Calculated properties

## Zn3P2O8 (space group C2/c), +1.6% uniaxial strain parallel to [010]
PET-OMat-S (machine-learned potential) results
volume: 13.8 Å³/atom
experimental value: unstrained Zn3P2O8 (C2/c): volume = 12.80 Å³/atom (diffraction)

## ordered Li4Ba0.5Sr0.5B2O6 (space group Cmmm)
DFT-PBE results
density: 2.890 g/cm³
mean distance to the nearest neighbour: 1.669 Å
lattice constant a: 12.63 Å
lattice constant b: 12.99 Å
lattice constant c: 3.612 Å
mean distance from the Ba site to its 6 nearest neighbours: 2.693 Å

## FeSb3 (space group Im-3), +1.5% shear strain between [110] and [001]
MACE-MPA-0 (machine-learned potential) results
energy relative to the unstrained cell: 0.651 meV/atom
shear stress: 0.584 GPa

## H4CoO2BrCl (space group Cm)
DFT-PBE results
formation energy: -0.83 eV/atom

## cubic perovskite CsCdCl3, +3% equibiaxial strain in (001), other strain components zero
DFT-PBEsol results
calculated smallest direct gap: 2.000 eV
experimental value: unstrained CsCdCl3 (P63/mmc): optical gap = 4.75 eV (optical absorption)

## PdSeS (space group Pca21), +1.5% equibiaxial strain in (001), other strain components zero
rVV10 results
remark: without LO-TO splitting
highest zone-center phonon frequency: 339 cm-1

## WReO6 (space group Pmma)
MACE-MPA-0 (machine-learned potential) results
bulk modulus: 211 GPa

## LiYAgP2 (space group Pmmm)
vdW-DF-cx results
bulk modulus: 81 GPa

## Zr3SiO8 (space group P2/m)
DFT-PBEsol results
volume: 11.5 Å³/atom

## NaLiSbNbS6 (space group R3), +3% uniaxial strain along [0001]
DFT-PBE results
mean transverse strain: -0.150 %

## NbWS4 (space group Cmmm)
DFT-r2SCAN results
remark: doubtful: it includes the strain energy of another functional's geometry
formation energy: -0.72 eV/atom

## K2Fe5Sn3 (space group I4/mmm)
DFT-PBE results
formation energy: 0.14 eV/atom

## InBAsSb (space group Pmm2), (001) in-plane biaxial strain of -1%
DFT-PBEsol results
volume: 22.1 Å³/atom

## Cs2LiSbI6 (space group Fm-3m), (001) in-plane biaxial strain of +1.5%
DFT-r2SCAN results
mean electron effective mass: 0.37 m_e

## In2AlP3 (space group P-3m1), ordering with P3m1 symmetry, 17% of pairs unlike
LAK results
remark: doubtful: it includes the strain energy of another functional's geometry
energy relative to the P-3m1 order with 33% unlike pairs: 6.444 meV/atom

## PtNi3Al4 (space group Pm)
DFT-PBE results
density: 7.620 g/cm³
mean distance to the nearest neighbour: 2.451 Å
lattice constant a: 5.114 Å
lattice constant b: 3.954 Å
lattice constant c: 5.408 Å
β of the conventional cell: 107.3 °

## HfSiC2 (space group P63mc), +1.5% uniaxial strain parallel to [11-20]
CHGNet 0.3.0 (machine-learned potential) results
energy relative to the unstrained cell: 1.253 meV/atom
uniaxial stress, positive in tension: 2.149 GPa

## KAlTe2 (space group I4/mcm), (001) in-plane biaxial strain of -1%
DFT-PBEsol results
energy relative to the unstrained cell: 0.934 meV/atom
mean in-plane stress, positive in tension: -0.473 GPa

## α-Sn (space group Fd-3m), +1.6% uniaxial strain parallel to [001]
GFN1-xTB (tight binding) results
energy relative to the unstrained cell: 0.941 meV/atom
uniaxial stress, positive in tension: 0.556 GPa

## Fe2Pt2SnSb (space group R3m)
PET-OMat-S (machine-learned potential) results
shear modulus (Hill average): 26.38 GPa
Young's modulus (Hill average): 73.73 GPa
elastic constant C11: 159.9 GPa
elastic constant C12: 102.2 GPa
elastic constant C13: 96.29 GPa
elastic constant C33: 167.5 GPa

## MgCdZnS3 (space group P3m1), (0001) in-plane biaxial strain of -1.2%
PET-OMat-S+D3(BJ) (machine-learned potential) results
energy relative to the unstrained cell: 2.112 meV/atom
mean in-plane stress, positive in tension: -1.306 GPa

## YScAl2N4 (space group R-3m)
PET-OMAD-S+D3(BJ) (machine-learned potential) results
volume: 10.2 Å³/atom

## In5S5Cl (space group P21/m), +2.25% biaxial strain in the (001) plane, other dimensions held
DFT-PBE results
remark: doubtful: the k-points may have missed a band edge, or a crossing of bands
hole mass (harmonic mean over directions): 0.998 m_e

## ordered In0.25Al0.75P (space group R3m), (10-10) in-plane biaxial strain of -0.75%
DFT-PBE results
lattice constant c: 38.67 Å
density: 3.025 g/cm³
mean distance to the nearest neighbour: 2.388 Å
shortest distance from In to its first shell of neighbours: 2.494 Å
longest distance from In to its first shell of neighbours: 2.558 Å
strain normal to the (10-10) plane: 0.511 %

## Ta2NbVO10 (space group Pm)
PET-OMat-S (machine-learned potential) results
volume: 13.9 Å³/atom

## ordered In0.25Al0.75P0.25As0.75 (space group Pm)
DFT-PBEsol results
lattice constant a: 6.633 Å
lattice constant b: 4.038 Å
lattice constant c: 6.999 Å
density: 4.000 g/cm³
mean distance to the nearest neighbour: 2.443 Å
β of the conventional cell: 90.08 °

## Mg2TiSiO6 (space group R3), -3.6% uniaxial strain parallel to [0001]
DFT-PBEsol results
volume: 9.3 Å³/atom

## NaO (space group Immm), (010) in-plane biaxial strain of -1.2%
DFT-PBEsol results
calculated smallest direct gap: 2.023 eV

## Sc4YAlN6 (space group C2)
DFT-PBE results
lowest optical phonon at the zone centre (negative if imaginary): 102.3 cm⁻¹

## NiWMo2 (space group Cmm2)
EAM (force field) results
remark: doubtful: it relaxed to a cell whose proportions differ from the given one's by over 8%
volume: 15.0 Å³/atom

## ordered W0.5Mo0.5O3 (space group Cmm2)
DFT-PBEsol results
remark: doubtful
mean electron effective mass: 0.40 m_e

## ScTi3N4 (space group Pm-3m)
DFT-PBE results
volume: 10.0 Å³/atom